Formula, Symmetry, System, Functional, Remark, Result, experimental value
Tm5Rh4Ge10, P4/mbm, -, r2SCAN, -, shear elastic modulus 55 GPa; E 144 GPa, -
AlSiCN, Pmn21, -, derived from first-order quasi-harmonic phonons in HSE06 (with r2SCAN's k-mesh correction), -, HSE06-calculated strength of the thermoelastic relaxation at 300 K 1.82 parts per thousand, -
TiAl3C3, P63/mmc, -, r2SCAN, -, mean atomic volume 10.9 A^3/atom, -
Hf6O, R-3, (11-23) surface, r2SCAN, -, E_vac − E_F 3.89 eV, -
1T-TiS2, P-3m1, -, r2SCAN+rVV10, -, volumetric mass density 3.22 g/cm3; decomposition energy (negative if stable) -28 meV per atom; E_coh 5.19 eV atom⁻¹, "density = 3.28 g/cm³, cohesive energy = 4.94 eV per atom (heats of formation)"
spinel MgV2O4, Fd-3m, -, r2SCAN, -, mean atomic volume 10.6 A^3/atom, volume = 10.66 Å³/atom (diffraction)
Cu3AsSe4, I-42m, -, "phonons alone in r2SCAN, at 300 K", -, conduction-electron mean free path at 300 K calculated with r2SCAN plus any correction for spin-orbit interaction 7.9 nm; intrinsic (phonon-limited) resistivity ρ at 300 K 70.35 μΩ·cm, -
Pd3Ag4, Immm, -, r2SCAN, -, volumetric mass density 11.02 g/cm3; decomposition energy (negative if stable) 6 meV per atom; E_coh 3.47 eV atom⁻¹; DOS(E_F) 0.36 per eV per atom, -
Y3GeN2, P63/mmc, -, r2SCAN, -, √⟨v_F²⟩ 6.70 10⁵ m/s; plasma frequency along the a axis 4.07 eV; b-axis plasma energy ħω_p 4.07 eV; c-axis plasma frequency 1.31 eV, -
Ni3Ge2, Pnma, -, r2SCAN, -, formation energy -0.27 eV atom⁻¹, -
La2MgPdO6, P21/c, -, DD-r2SCANH with spin-orbit coupling, -, theoretical energy gap 3.76 eV, -
NaInCl4, P2/c, -, r2SCAN+rVV10, -, theoretical energy gap 3.63 eV, -
delafossite CuFeO2, -, temperature: 300, HSE06, without scattering by spins, "κ_L along the highest-κ_L direction (BTE, HSE06, 300 K) 36.28 W/(m K); HSE06-BTE average κ_lat at 300 K with no isotope scattering 24.37 W/(m K); lattice thermal conductivity along the a axis at 300 K from the Boltzmann transport equation with HSE06 17.87 W/(m K); HSE06 phonon thermal conductivity in the b direction at 300 K from Boltzmann transport theory 17.87 W/(m K); lattice thermal conductivity along the c axis at 300 K (BTE, HSE06) 36.28 W/(m K)", "thermal conductivity = 6 W/(m K) (304 K), thermal conductivity = 8.6 W/(m K) (301 K)"
HgGa4As4Se, Cm, "temperature: 300, grain: 20", r2SCAN, -, c-axis κ_lat at 300 K from first-principles Boltzmann transport (r²SCAN) 3.19 W/(m K), -
ordered YSe0.8S0.2, R-3m, -, r2SCAN+rVV10, -, magnetic moment 0.00 μ_B/atom, -
La3S4, I4/mmm, -, r2SCAN, -, formation energy -2.38 eV atom⁻¹, La3S4 (I-43d): formation enthalpy = -401 kcal/mol (298 K)